First-principles data

crystal, symmetry, case, method, remark, volume [Å³ per atom], lab value
YSc2Ga2N5, R3m, -, r2SCAN, -, 11.3, -
Sc3AlN4, Cmmm, +1% uniaxial strain along [001], CHGNet 0.3.0 (machine-learned potential), -, 10.8, -
Pt3Pd3GeSi2, P-62m, -, r2SCAN, -, 14.8, -
PbSi9, "R3m, No. 160", at 6 GPa, r2SCAN, -, 20.4, -
Cs3TiF7, "P4/mbm, No. 127", -, PBE, -, 21.7, volume = 20.60 Å³/atom (diffraction)
In3GaAl2N6, "Cm, No. 8", +2% biaxial strain in the (100) plane, MACE-MPA-0 (machine-learned potential), -, 13.7, -
Mn2Ta2O7, "Fd-3m, No. 227", -0.8% biaxial strain in the (001) plane, SevenNet-l3i5 (machine-learned potential), not the ground state, 12.5, -
CdVN2, "R-3m, No. 166", -, MACE-MPA-0 (machine-learned potential), -, 11.0, -